Relaxed structures from a DFT study of C on F's site in CaF2 (Fm-3m)

They can include metastable forms and reference structures, such as a clean host or a free molecule. Learned potentials proposed many of the starting structures, and made any amorphous part.

A periodic cell (CCa20F39, net moment 1 μB), relaxed in HSE06:
60
Lattice="-2.7192 5.4383 8.1575 8.1575 5.4383 2.7192 -8.1575 5.4383 -2.7192" pbc="T T T"
F -4.061 4.063 -1.351
C -6.801 6.798 -1.372
Ca -2.702 2.701 -0.008
Ca -2.743 8.139 -0.013
Ca -5.375 5.368 0.052
F -1.365 6.8 1.346
F -4.096 9.506 1.344
F -1.384 9.504 1.333
F -4.049 4.046 1.376
F -1.37 4.096 1.367
F 1.353 4.107 1.352
F -6.804 6.81 1.377
F -4.079 6.782 1.367
F 1.356 6.798 1.35
F 1.357 9.485 1.351
Ca 2.707 5.439 2.706
Ca -2.722 5.457 2.724
Ca -5.452 8.167 2.711
Ca -0.001 8.162 2.703
Ca -2.724 10.873 2.703
Ca -0.072 2.798 2.778
F -1.392 4.118 4.106
F 1.337 4.1 4.09
F -4.084 6.81 4.069
F -1.363 6.816 4.058
F 1.352 6.803 4.07
F 4.067 6.784 4.066
F 6.765 6.795 4.072
F -9.535 9.506 4.063
F -6.807 9.533 4.081
F -4.083 9.52 4.067
F -1.356 9.535 4.056
F 1.372 9.508 4.073
F -4.083 12.23 4.069
F -1.381 12.26 4.076
Ca -0.005 5.463 5.45
Ca 2.732 8.145 5.424
Ca -2.714 8.169 5.427
Ca -5.438 10.872 5.437
Ca -0.001 10.901 5.408
Ca -2.741 13.583 5.434
F -4.086 6.782 6.772
F -1.362 6.81 6.752
F 1.374 6.82 6.783
F -4.069 9.506 6.794
F -1.343 9.538 6.769
F 4.073 9.52 6.787
F 1.382 9.553 6.752
F -6.767 12.23 6.786
F -4.072 12.222 6.79
F -1.359 12.241 6.788
F 1.354 12.254 6.795
Ca 0.06 8.231 8.08
Ca 2.711 10.894 8.132
Ca -2.716 10.876 8.151
Ca -0.006 13.6 8.154
F 1.358 9.532 9.491
F 4.037 9.485 9.48
F 1.357 12.237 9.51
Ca 5.37 10.804 10.801

A periodic cell (CCa20F39, charge -1, net moment 2 μB), relaxed in HSE06:
60
Lattice="-2.7192 5.4383 8.1575 8.1575 5.4383 2.7192 -8.1575 5.4383 -2.7192" pbc="T T T"
C -6.798 6.803 -1.363
Ca -2.746 2.724 -0.004
Ca -5.405 5.464 -0.023
Ca -2.693 8.162 -0.002
F -1.374 4.1 1.342
F -1.349 6.8 1.34
F -4.065 4.067 1.376
F 4.093 4.1 1.37
F 1.359 4.165 1.356
F -4.058 6.809 1.372
F 1.36 6.801 1.356
F 4.068 6.8 1.372
F 1.36 9.431 1.356
F -4.088 9.514 1.361
F -1.378 9.514 1.368
F -6.797 6.798 1.466
Ca -0.043 2.701 2.695
Ca -2.717 5.443 2.708
Ca 2.692 5.429 2.716
Ca 8.123 5.464 2.736
Ca -5.45 8.154 2.712
Ca 0.004 8.171 2.706
Ca -2.745 10.878 2.717
F -1.376 6.81 4.029
F -1.389 4.103 4.087
F 1.345 4.085 4.089
F -4.079 6.796 4.075
F 1.312 6.802 4.074
F 3.967 6.792 4.083
F 6.558 6.803 4.077
F -9.519 9.51 4.07
F -6.793 9.522 4.074
F -4.079 9.51 4.075
F -1.365 9.522 4.076
F 1.36 9.51 4.08
F -4.079 12.244 4.075
F -1.379 12.23 4.093
Ca -0.012 5.441 5.436
Ca -2.708 8.154 5.439
Ca 2.704 8.164 5.431
Ca -5.412 10.879 5.434
Ca 0.011 10.879 5.434
Ca -2.705 13.602 5.439
F -1.361 6.798 6.685
F -4.1 6.81 6.778
F 1.379 6.791 6.777
F -6.78 9.514 6.783
F -4.07 9.514 6.79
F -1.346 9.523 6.781
F 1.388 9.542 6.783
F 4.079 9.52 6.795
F -6.558 12.242 6.793
F -3.968 12.23 6.787
F -1.313 12.24 6.796
F 1.376 12.248 6.841
Ca 0.043 8.14 8.175
Ca -2.692 10.868 8.154
Ca 2.717 10.881 8.162
Ca -0.004 13.609 8.164
F 4.064 9.504 9.494

A periodic cell (CCa20F39, charge -2, net moment 1 μB), relaxed in HSE06:
60
Lattice="-2.7192 5.4383 8.1575 8.1575 5.4383 2.7192 -8.1575 5.4383 -2.7192" pbc="T T T"
C -6.799 6.802 -1.363
Ca 0.045 0.088 0.031
Ca -2.747 2.739 0.003
Ca -5.484 5.526 -0.038
Ca -2.691 8.178 -0.01
F -1.381 4.112 1.327
F -1.345 6.804 1.298
F -4.072 4.056 1.391
F 4.1 4.112 1.386
F 1.359 4.213 1.357
F -4.041 6.825 1.382
F 1.36 6.801 1.356
F 4.064 6.804 1.414
F 1.36 9.388 1.355
F -4.077 9.522 1.374
F -1.385 9.517 1.369
F -6.792 6.784 1.633
Ca 0.034 2.637 2.67
Ca -2.716 5.431 2.685
Ca 2.69 5.42 2.717
Ca -5.439 8.152 2.727
Ca 0 8.181 2.687
Ca -2.73 10.889 2.716
F -1.387 6.816 3.942
F -1.395 4.107 4.082
F 1.372 4.084 4.101
F -4.079 6.788 4.076
F 1.301 6.798 4.061
F 3.945 6.786 4.102
F 6.52 6.818 4.081
F -9.488 9.489 4.054
F -6.78 9.518 4.074
F -4.079 9.52 4.075
F -1.377 9.518 4.077
F 1.331 9.489 4.097
F -1.386 12.215 4.114
F -4.079 12.252 4.075
Ca -0.007 5.423 5.407
Ca -2.719 8.152 5.425
Ca 2.688 8.17 5.432
Ca -5.428 10.889 5.435
Ca -2.689 13.608 5.438
Ca 0.007 10.863 5.463
F -1.365 6.784 6.518
F -4.117 6.825 6.769
F 1.384 6.776 6.757
F -6.772 9.517 6.782
F -4.081 9.522 6.776
F -1.372 9.523 6.769
F 1.395 9.546 6.787
F 4.079 9.52 6.795
F -3.946 12.225 6.768
F -1.302 12.236 6.809
F -6.522 12.256 6.789
F 1.386 12.254 6.928
Ca -0.035 8.077 8.199
Ca -2.691 10.859 8.153
Ca 2.716 10.87 8.185
Ca 0.001 13.619 8.182
F 4.072 9.494 9.479

A periodic cell (CCa20F39, charge -3), relaxed in HSE06:
60
Lattice="-2.7192 5.4383 8.1575 8.1575 5.4383 2.7192 -8.1575 5.4383 -2.7192" pbc="T T T"
Ca -8.056 5.538 -2.631
C -6.798 6.801 -1.363
Ca -5.539 5.539 -0.095
Ca -2.74 2.745 0.003
Ca -2.699 8.183 -0.01
F -1.398 4.134 1.308
F -1.344 6.805 1.284
F -4.072 4.036 1.402
F 4.115 4.133 1.404
F 1.358 4.317 1.357
F -4.024 6.833 1.394
F 1.36 6.801 1.356
F 4.063 6.804 1.429
F 1.359 9.284 1.355
F -4.074 9.53 1.385
F -1.405 9.503 1.381
F -6.788 6.78 1.67
Ca 0.09 2.626 2.615
Ca -2.722 5.426 2.674
Ca 2.688 5.424 2.726
Ca -5.43 8.149 2.715
Ca -0.01 8.177 2.685
Ca -2.718 10.891 2.724
F -1.4 6.817 3.922
F -9.469 9.468 4.038
F -1.406 4.128 4.082
F 1.383 4.099 4.121
F -4.079 6.784 4.076
F 1.286 6.797 4.06
F 3.925 6.784 4.116
F 6.483 6.822 4.085
F -6.769 9.51 4.071
F -4.079 9.52 4.075
F -1.388 9.51 4.081
F 1.311 9.468 4.112
F -1.397 12.209 4.13
F -4.079 12.256 4.075
Ca -0.007 5.418 5.415
Ca -2.727 8.149 5.437
Ca 2.677 8.176 5.437
Ca -5.44 10.891 5.427
Ca -2.678 13.614 5.433
Ca 0.007 10.857 5.455
F -1.368 6.781 6.48
F 1.397 6.77 6.74
F -1.384 9.538 6.75
F -4.133 6.832 6.758
F -6.753 9.502 6.77
F -4.084 9.53 6.766
F 4.079 9.52 6.795
F 1.406 9.566 6.787
F -3.926 12.223 6.754
F -1.287 12.235 6.81
F -6.483 12.258 6.787
F 1.4 12.255 6.948
Ca -2.689 10.863 8.144
Ca 2.721 10.864 8.197
Ca 0.01 13.615 8.184
Ca -0.092 8.063 8.254
F 4.071 9.474 9.468

A periodic cell (CCa20F39, charge +5), relaxed in DD-RSH-CAM with forces of up to 0.15 eV/Å left:
60
Lattice="-2.7192 5.4383 8.1575 8.1575 5.4383 2.7192 -8.1575 5.4383 -2.7192" pbc="T T T"
Ca -2.615 2.409 0.041
Ca -0.376 5.255 -0.027
Ca -2.754 7.994 0.14
Ca -0.168 10.358 0.112
Ca -5.409 4.914 0.179
F -6.862 6.41 1.038
F -4.15 6.504 1.16
F -6.806 9.13 1.234
F -3.976 3.772 1.396
F -1.283 3.763 1.389
F 1.323 9.127 1.441
F 4.106 4.136 1.506
F -1.408 6.568 1.466
F -4.074 9.238 1.503
F -1.406 9.195 1.476
F 1.249 5.404 1.567
Ca -2.72 5.18 2.747
Ca -5.441 7.832 2.658
Ca -0.052 7.806 2.83
Ca -2.698 10.595 2.805
Ca -0.207 2.43 2.873
Ca 2.849 5.236 3.116
F -4.122 6.539 4.03
F -6.745 9.517 3.973
F -1.438 3.752 4.114
F 7.021 6.459 4.142
F 1.403 9.107 4.113
F -4.045 9.199 4.073
F -1.333 9.195 4.078
F -9.502 9.588 4.088
F -4.227 11.964 4.13
F 4.256 6.582 4.159
F -1.372 6.501 4.271
F -1.443 11.943 4.251
F 1.446 6.502 4.384
Ca -0.005 5.003 5.203
Ca 0.065 10.54 5.164
Ca -2.75 7.971 5.391
Ca -5.257 10.452 5.398
Ca 2.854 7.998 5.496
Ca -2.783 13.297 5.532
F -7.019 12.535 5.727
F -8.811 11.491 6.093
F 1.092 12.068 6.702
F -3.83 6.468 6.839
F -4.111 9.162 6.798
F -6.791 9.549 6.758
F 1.439 9.46 6.815
F -1.45 9.655 6.754
F -4.42 11.964 6.837
F 4.155 9.252 6.863
F -4.088 14.598 6.875
F -0.389 7.077 6.987
F -1.525 12.247 7.349
Ca 0.075 13.737 8.065
Ca 0.023 10.552 8.152
Ca 3.02 10.594 8.205
C -0.134 7.117 8.251
F -0.681 8.141 8.803
F 1.153 12.146 9.428

A periodic cell (CCa20F39, charge +4, net moment 1 μB), relaxed in DD-RSH-CAM with forces of up to 0.10 eV/Å left:
60
Lattice="-2.7192 5.4383 8.1575 8.1575 5.4383 2.7192 -8.1575 5.4383 -2.7192" pbc="T T T"
F -6.743 5.447 -1.447
F -4.254 3.951 -1.348
F -4.309 6.749 -1.268
C -6.988 6.69 -1.213
Ca -2.819 2.699 -0.122
Ca -0.071 5.444 0.03
F -6.713 6.974 0.019
Ca -2.812 8.101 0.016
Ca -5.026 5.218 0.233
F -0.063 1.53 1.244
F 1.304 6.96 1.334
F -1.171 9.688 1.331
F -1.447 4.067 1.42
F -4.034 9.467 1.401
F -3.98 3.902 1.484
F 1.306 3.994 1.452
F -4.219 6.762 1.517
F -1.473 6.824 1.471
Ca 2.772 5.438 2.726
Ca -0.09 8.046 2.839
Ca -2.742 10.742 2.802
Ca -2.781 5.504 2.891
Ca -5.336 8.271 2.873
Ca -0.21 3.275 2.984
F 1.308 9.73 3.79
F -1.169 12.282 3.838
F 4.352 6.69 4.031
F 1.435 6.809 4.113
F -1.415 9.446 4.106
F -4.027 12.146 4.088
F 1.372 4.065 4.23
F -4.107 6.814 4.213
F -9.541 9.342 4.23
F -6.793 9.495 4.164
F -4.065 9.521 4.187
F -1.339 6.796 4.268
F -1.5 4.224 4.365
Ca -0.126 10.744 5.407
Ca -2.797 13.46 5.439
Ca 2.812 8.038 5.49
Ca -2.759 8.152 5.55
Ca -5.467 10.85 5.488
Ca 0.045 5.493 5.624
F 1.327 12.195 6.441
F 1.35 9.495 6.635
F -1.424 12.109 6.694
F -1.387 9.471 6.847
F 4.045 9.474 6.8
F -4.176 6.735 6.891
F 1.407 6.817 6.876
F -4.161 9.484 6.863
F -4.188 12.17 6.866
F -1.387 6.715 7.083
Ca 2.634 10.817 8.041
Ca 0.054 13.378 7.976
Ca 0.116 8.287 8.054
F 3.894 9.329 9.366
F 1.324 12.159 9.381
F 1.314 9.503 9.495
Ca 5.206 10.6 10.413

A periodic cell (CCa20F39, charge +3), relaxed in DD-RSH-CAM with forces of up to 0.27 eV/Å left:
60
Lattice="-2.7192 5.4383 8.1575 8.1575 5.4383 2.7192 -8.1575 5.4383 -2.7192" pbc="T T T"
F -4.171 6.767 -1.377
C -7.123 6.875 -1.097
Ca -2.693 2.787 -0.128
Ca -5.278 5.207 -0.081
Ca -2.847 8.186 0.012
F -6.995 6.821 0.283
F -3.98 4.06 1.314
F 1.402 9.349 1.315
F 1.243 2.788 1.437
F -1.309 4.124 1.41
F 3.897 4.101 1.367
F 1.323 6.476 1.397
F -4.322 6.798 1.383
F -1.479 6.893 1.369
F -4.082 9.552 1.432
F -1.345 9.662 1.378
F -0.354 1.412 1.51
Ca 0.002 8.171 2.739
Ca -2.843 5.596 2.756
Ca 2.884 5.574 2.815
Ca -5.372 8.275 2.823
Ca -2.725 10.799 2.848
Ca -0.39 3.161 3.111
F 1.319 4.129 4.028
F -9.483 9.412 4.024
F -6.796 9.558 4.042
F 4.436 6.808 4.056
F -1.311 6.888 4.113
F 1.499 6.899 4.069
F -4.05 9.525 4.147
F 1.381 9.681 4.071
F -4.051 12.242 4.056
F -1.339 12.333 4.088
F -4.103 6.871 4.181
F -1.364 9.526 4.177
F -1.602 4.359 4.276
Ca 2.809 8.225 5.418
Ca -5.43 10.885 5.405
Ca 0.041 5.55 5.487
Ca -2.692 8.142 5.544
Ca -0.107 10.787 5.542
Ca -2.851 13.587 5.466
F 1.315 12.265 6.53
F 1.465 6.825 6.734
F -6.744 9.461 6.698
F -4.06 9.546 6.8
F 1.388 9.55 6.764
F 4.027 9.566 6.777
F -1.453 12.207 6.788
F -4.2 12.272 6.803
F -1.298 6.762 6.886
F -4.035 6.751 6.964
F -1.347 9.505 7.02
Ca 0.22 8.135 7.99
Ca -2.67 16.055 7.979
Ca 2.704 10.891 8.142
Ca -2.865 10.989 8.1
Ca 0.014 13.527 8.054
F 1.376 12.264 9.443
F 3.967 9.477 9.496

A periodic cell (CCa20F39, charge +2, net moment 1 μB), relaxed in DD-RSH-CAM with forces of up to 0.24 eV/Å left:
60
Lattice="-2.7192 5.4383 8.1575 8.1575 5.4383 2.7192 -8.1575 5.4383 -2.7192" pbc="T T T"
F -4.14 6.748 -1.308
C -7.071 6.805 -1.126
Ca -2.742 2.735 -0.113
Ca -5.265 5.189 -0.04
Ca -0.04 5.467 0.015
Ca -2.783 8.137 0.016
F -6.952 6.797 0.263
F 1.395 9.441 1.311
F -1.366 9.627 1.339
F -4.061 3.985 1.353
F -1.468 4.082 1.365
F 4.053 4.063 1.394
F -4.302 6.749 1.427
F -1.456 6.836 1.401
F 1.328 6.798 1.36
F -4.084 9.498 1.413
F -0.298 1.381 1.457
F 1.299 4.159 1.46
Ca 2.768 5.475 2.716
Ca 0.006 8.166 2.723
Ca -2.83 5.532 2.761
Ca -2.751 10.798 2.808
Ca -0.186 3.235 2.913
Ca -5.361 8.265 2.852
F 4.381 6.741 4.026
F -9.471 9.393 4.003
F -1.306 12.362 3.994
F 1.466 6.831 4.085
F -1.319 6.877 4.125
F -1.371 9.535 4.108
F -6.782 9.555 4.128
F 1.364 9.635 4.088
F -4.077 12.217 4.054
F 1.357 4.079 4.208
F -1.512 4.3 4.194
F -4.101 6.826 4.193
F -4.046 9.525 4.155
Ca -2.773 13.541 5.412
Ca 0.034 5.531 5.518
Ca -2.703 8.123 5.521
Ca 2.723 8.173 5.467
Ca -0.105 10.776 5.509
Ca -5.432 10.898 5.457
F 1.322 12.251 6.513
F -6.751 9.438 6.739
F 1.375 6.846 6.837
F -4.067 9.495 6.82
F 1.322 9.531 6.819
F 4.027 9.526 6.774
F -4.128 12.217 6.821
F -1.416 12.166 6.764
F -1.363 6.731 6.882
F -1.381 9.465 6.865
F -4.088 6.706 6.956
Ca -2.69 16.03 7.946
Ca 2.691 10.834 8.149
Ca -0.008 13.516 8.082
Ca 0.023 8.184 8.178
F 1.348 12.212 9.409
F 4.032 9.42 9.455

A periodic cell (CCa20F39, charge +1, net moment 2 μB), relaxed in DD-RSH-CAM with forces of up to 0.27 eV/Å left:
60
Lattice="-2.7192 5.4383 8.1575 8.1575 5.4383 2.7192 -8.1575 5.4383 -2.7192" pbc="T T T"
F -4.107 4.101 -1.356
C -7.164 6.805 -1.366
F -4.203 6.815 -1.345
Ca -2.763 2.798 -0.075
Ca -5.447 5.411 0.044
Ca -0.015 5.434 0.01
Ca -2.776 8.126 -0.001
F -0.424 1.412 1.3
F -4.098 4.074 1.34
F 1.348 6.796 1.337
F 1.339 9.466 1.291
F -1.401 9.612 1.299
F -1.389 4.008 1.41
F 1.36 4.143 1.431
F 4.072 4.101 1.357
F -4.108 6.783 1.383
F -1.38 6.812 1.351
F -6.831 6.885 1.424
F -4.101 9.494 1.379
Ca -2.736 5.469 2.724
Ca 2.768 5.486 2.716
Ca 0.003 8.165 2.693
Ca -5.439 8.152 2.772
Ca -2.785 10.77 2.792
Ca 0.013 3.006 2.973
F -1.401 12.29 3.924
F -9.486 9.397 3.982
F -4.071 6.785 4.128
F -1.323 6.841 4.066
F 4.351 6.786 4.07
F 1.455 6.856 4.062
F -6.81 9.535 4.111
F -4.097 9.486 4.124
F -1.374 9.526 4.083
F 1.338 9.55 4.057
F -4.124 12.189 4.058
F -1.405 4.193 4.15
F 1.41 4.202 4.178
Ca 2.735 8.18 5.431
Ca -0.014 10.886 5.419
Ca -2.763 13.515 5.373
Ca 0.033 5.519 5.466
Ca -2.716 8.132 5.467
Ca -5.485 10.885 5.453
F -1.405 12.185 6.733
F -1.382 6.736 6.767
F 1.355 6.847 6.807
F -4.086 9.497 6.805
F -1.371 9.495 6.811
F 1.356 9.54 6.768
F 4.074 9.505 6.762
F -4.139 12.195 6.798
F 1.347 12.232 6.809
F -4.116 6.722 6.894
Ca -2.727 16.029 7.893
Ca 0.02 8.231 8.121
Ca 2.692 10.873 8.139
Ca -0.011 13.559 8.136
F 4.024 9.396 9.412
F 1.353 12.268 9.509

A periodic cell (CCa20F39, net moment 1 μB), relaxed in DD-RSH-CAM with forces of up to 0.17 eV/Å left:
60
Lattice="-2.7192 5.4383 8.1575 8.1575 5.4383 2.7192 -8.1575 5.4383 -2.7192" pbc="T T T"
C -6.799 6.803 -1.367
F -4.061 4.062 -1.35
Ca -2.706 2.699 -0.007
Ca -2.744 8.137 -0.013
Ca -5.361 5.359 0.07
F 1.354 4.131 1.35
F -1.365 6.799 1.345
F -4.097 9.504 1.342
F -1.388 9.498 1.33
F 1.355 9.477 1.348
F -4.043 4.044 1.382
F -1.368 4.095 1.367
F -6.802 6.809 1.402
F -4.074 6.78 1.37
F 1.356 6.801 1.351
Ca 2.71 5.44 2.707
Ca -2.718 5.457 2.728
Ca -5.449 8.168 2.714
Ca -0.002 8.161 2.702
Ca -2.729 10.872 2.7
Ca -0.073 2.805 2.789
F -1.392 4.117 4.105
F 1.337 4.103 4.093
F -4.083 6.808 4.069
F -1.361 6.818 4.056
F 1.352 6.804 4.07
F 4.062 6.785 4.067
F 6.748 6.793 4.069
F -9.54 9.505 4.063
F -6.81 9.535 4.084
F -4.081 9.52 4.07
F -1.357 9.536 4.055
F 1.373 9.506 4.074
F -4.083 12.231 4.068
F -1.381 12.258 4.075
Ca -0.008 5.463 5.446
Ca 2.732 8.146 5.425
Ca -2.716 8.164 5.423
Ca -5.437 10.872 5.435
Ca 0 10.901 5.411
Ca -2.739 13.582 5.429
F -1.365 6.808 6.744
F 1.387 9.558 6.749
F -4.092 6.78 6.769
F 1.372 6.82 6.781
F -4.068 9.504 6.796
F -1.346 9.539 6.766
F 4.076 9.519 6.787
F -6.751 12.229 6.787
F -4.069 12.222 6.788
F -1.36 12.242 6.787
F 1.354 12.256 6.801
Ca 0.075 8.249 8.07
Ca 2.711 10.894 8.128
Ca -2.716 10.882 8.15
Ca -0.007 13.598 8.154
F 1.362 9.536 9.49
F 4.031 9.475 9.47
F 1.357 12.237 9.509
Ca 5.343 10.786 10.782

A periodic cell (CCa20F39, charge -1, net moment 2 μB), relaxed in DD-RSH-CAM:
60
Lattice="-2.7192 5.4383 8.1575 8.1575 5.4383 2.7192 -8.1575 5.4383 -2.7192" pbc="T T T"
C -6.798 6.803 -1.363
Ca -2.746 2.724 -0.007
Ca -5.397 5.452 -0.012
Ca -2.692 8.162 0
F -1.377 4.101 1.344
F -1.35 6.799 1.34
F -4.06 4.064 1.379
F 4.095 4.102 1.369
F 1.359 4.175 1.356
F -4.057 6.809 1.374
F 1.359 6.801 1.356
F 4.068 6.8 1.372
F 1.36 9.422 1.356
F -4.089 9.514 1.36
F -1.38 9.513 1.367
F -6.796 6.799 1.474
Ca -0.05 2.713 2.705
Ca -2.718 5.446 2.71
Ca 2.692 5.432 2.716
Ca 8.115 5.452 2.725
Ca -5.449 8.155 2.714
Ca 0.004 8.169 2.706
Ca -2.748 10.876 2.718
F -1.376 6.81 4.027
F -1.392 4.106 4.089
F 1.346 4.088 4.091
F -4.079 6.796 4.075
F 1.312 6.802 4.075
F 3.967 6.792 4.083
F 6.546 6.803 4.077
F -9.518 9.508 4.068
F -6.793 9.523 4.075
F -4.079 9.51 4.075
F -1.365 9.523 4.075
F 1.36 9.508 4.083
F -4.079 12.244 4.075
F -1.382 12.231 4.093
Ca -0.012 5.442 5.436
Ca -2.708 8.154 5.437
Ca 2.706 8.163 5.429
Ca -5.409 10.875 5.433
Ca 0.011 10.881 5.434
Ca -2.706 13.601 5.441
F -1.362 6.798 6.676
F -4.101 6.808 6.777
F 1.382 6.793 6.777
F -6.778 9.513 6.784
F -4.068 9.514 6.79
F -1.346 9.525 6.779
F 1.392 9.544 6.78
F 4.078 9.519 6.795
F -6.548 12.242 6.792
F -3.968 12.23 6.787
F -1.313 12.24 6.795
F 1.375 12.248 6.843
Ca 0.049 8.151 8.165
Ca -2.692 10.87 8.154
Ca 2.717 10.884 8.16
Ca -0.004 13.607 8.164
F 4.06 9.502 9.491

A periodic cell (CCa20F39, charge -2, net moment 1 μB), relaxed in DD-RSH-CAM:
60
Lattice="-2.7192 5.4383 8.1575 8.1575 5.4383 2.7192 -8.1575 5.4383 -2.7192" pbc="T T T"
C -6.8 6.801 -1.363
Ca 0.042 0.08 0.025
Ca -2.745 2.741 0.001
Ca -5.483 5.517 -0.03
Ca -2.693 8.179 -0.008
F -1.383 4.115 1.329
F -1.346 6.806 1.292
F -4.075 4.056 1.388
F 4.101 4.115 1.383
F 1.359 4.228 1.357
F -4.041 6.819 1.382
F 1.36 6.801 1.356
F 4.065 6.806 1.421
F 1.36 9.373 1.355
F -4.078 9.522 1.378
F -1.386 9.517 1.366
F -6.789 6.781 1.658
Ca 0.027 2.645 2.672
Ca -2.718 5.432 2.686
Ca 2.691 5.423 2.718
Ca -5.439 8.152 2.728
Ca -0.002 8.179 2.687
Ca -2.731 10.889 2.716
F -1.391 6.816 3.927
F -1.391 4.107 4.079
F 1.369 4.084 4.101
F -4.079 6.792 4.075
F 1.295 6.796 4.062
F 3.93 6.786 4.106
F 6.495 6.821 4.084
F -9.49 9.487 4.052
F -6.776 9.518 4.074
F -4.079 9.52 4.075
F -1.382 9.518 4.077
F 1.332 9.486 4.099
F -4.079 12.248 4.076
F -1.385 12.221 4.113
Ca -0.005 5.423 5.408
Ca -2.719 8.151 5.423
Ca 2.689 8.169 5.434
Ca -5.426 10.889 5.435
Ca -2.689 13.608 5.436
Ca 0.004 10.862 5.461
F -1.368 6.781 6.493
F -4.117 6.819 6.769
F 1.384 6.782 6.757
F -6.773 9.517 6.785
F -4.08 9.522 6.773
F -1.369 9.523 6.769
F 1.391 9.546 6.79
F 4.079 9.52 6.795
F -3.931 12.224 6.764
F -1.295 12.234 6.808
F -6.497 12.258 6.786
F 1.39 12.254 6.943
Ca -0.028 8.085 8.197
Ca -2.691 10.861 8.152
Ca 2.718 10.87 8.184
Ca 0.002 13.617 8.182
F 4.074 9.494 9.483

A periodic cell (CCa20F39, charge -3), relaxed in DD-RSH-CAM:
60
Lattice="-2.7192 5.4383 8.1575 8.1575 5.4383 2.7192 -8.1575 5.4383 -2.7192" pbc="T T T"
Ca -8.057 5.525 -2.638
C -6.798 6.801 -1.363
Ca -5.539 5.526 -0.088
Ca -2.735 2.747 0
Ca -2.704 8.186 -0.007
F -1.402 4.142 1.308
F -1.345 6.81 1.275
F -4.072 4.035 1.402
F 4.12 4.141 1.403
F 1.358 4.333 1.357
F -4.021 6.828 1.397
F 1.36 6.801 1.356
F 4.064 6.809 1.438
F 1.359 9.268 1.355
F -4.074 9.531 1.391
F -1.409 9.501 1.377
F -6.784 6.773 1.696
Ca 0.084 2.638 2.615
Ca -2.722 5.429 2.675
Ca 2.688 5.427 2.726
Ca -5.43 8.149 2.713
Ca -0.011 8.175 2.684
Ca -2.717 10.891 2.724
F -1.407 6.822 3.905
F -9.47 9.461 4.033
F -1.406 4.129 4.083
F 1.38 4.101 4.125
F -4.079 6.788 4.076
F 1.278 6.792 4.061
F 3.908 6.78 4.122
F 6.458 6.828 4.089
F -6.763 9.509 4.07
F -4.079 9.52 4.075
F -1.395 9.509 4.081
F 1.312 9.46 4.117
F -1.4 12.213 4.133
F -4.079 12.252 4.075
Ca -0.004 5.416 5.42
Ca -2.728 8.149 5.438
Ca 2.678 8.173 5.437
Ca -5.441 10.891 5.427
Ca -2.679 13.611 5.433
Ca 0.004 10.854 5.45
F -1.372 6.775 6.455
F 1.4 6.774 6.737
F -1.381 9.539 6.746
F -3.909 12.219 6.748
F -4.136 6.827 6.754
F -6.749 9.5 6.774
F -4.085 9.531 6.76
F 4.079 9.52 6.795
F 1.405 9.567 6.787
F -1.278 12.231 6.809
F -6.458 12.265 6.782
F 1.406 12.26 6.965
Ca -2.688 10.866 8.144
Ca 2.721 10.867 8.194
Ca 0.01 13.613 8.185
Ca -0.086 8.076 8.254
F 4.071 9.473 9.468

A periodic cell (CCa20F39, charge +1, net moment 2 μB), relaxed in HSE06:
60
Lattice="-2.7192 5.4383 8.1575 8.1575 5.4383 2.7192 -8.1575 5.4383 -2.7192" pbc="T T T"
F -4.029 6.717 -1.335
C -6.805 6.794 -0.97
Ca -2.692 2.644 -0.038
Ca -5.183 5.159 -0.021
Ca -0.028 5.478 0.002
Ca -2.74 8.148 0.015
Ca -0.036 10.816 -0.004
F -6.851 6.756 0.465
F -1.462 4.201 1.32
F -4.009 3.97 1.403
F 1.29 4.124 1.376
F 4.057 4.052 1.382
F -4.236 6.751 1.395
F -1.423 6.848 1.405
F 1.335 6.802 1.364
F -4.078 9.514 1.368
F -1.349 9.538 1.374
F 1.427 9.465 1.357
Ca -0.269 3.006 2.715
Ca 2.694 5.436 2.714
Ca 0.006 8.163 2.732
Ca -2.692 10.904 2.717
Ca -2.787 5.521 2.759
Ca -5.368 8.26 2.779
F 4.068 6.761 4.04
F 1.298 3.985 4.113
F -1.465 4.2 4.134
F -4.098 6.846 4.118
F -1.357 6.837 4.142
F 1.351 6.791 4.097
F 6.775 6.86 4.095
F -9.525 9.502 4.087
F -6.78 9.539 4.093
F -1.352 9.536 4.085
F -4.035 9.552 4.091
F 1.407 9.593 4.104
F -4.03 12.251 4.071
F -1.26 12.311 4.108
Ca -5.386 10.882 5.434
Ca -0.003 5.471 5.499
Ca 2.726 8.131 5.459
Ca -2.71 8.154 5.484
Ca -0.075 10.801 5.477
Ca -2.741 13.602 5.465
F 1.352 12.242 6.521
F -6.699 9.397 6.738
F -4.071 6.755 6.802
F 1.382 6.811 6.827
F -4.052 9.504 6.808
F -1.358 9.5 6.83
F 1.34 9.519 6.816
F 4.044 9.532 6.802
F -4.075 12.244 6.809
F -1.369 12.209 6.799
F -1.351 6.787 6.935
Ca 2.712 10.863 8.137
Ca -0.003 13.553 8.099
Ca 0.036 8.18 8.18
F 1.341 12.188 9.423
F 4.046 9.498 9.523
